Simulation summary

Compound, Functional, "κ_L along a at 300 K (BTE, r2SCAN) [W/m-K]", "κ_L along b at 300 K (r2SCAN, phonon BTE) [W/m-K]", Lattice thermal conductivity along [001] at 300 K obtained by solving the BTE with r2SCAN force constants [W/m-K], "Mean free path above which phonons carry half of the heat at 300 K (Boltzmann transport, r²SCAN) [nm]", "Lattice contribution to the thermal conductivity at 300 K (directional average, single isotope per element, r2SCAN + BTE) [W/m-K]", Proportion of heat-carrying phonon scattering due to four-phonon interactions in an r2SCAN BTE calculation at 300 K [%], measured
antiperovskite Ca3SnO, r²SCAN, 6.98, 6.98, 6.98, 13.6, 7.16, 10.1, "Ca3SnO (Pm-3m): thermal conductivity = 1.7 W/(m K) (polycrystal, doped, 290 K, four-contact measurement)"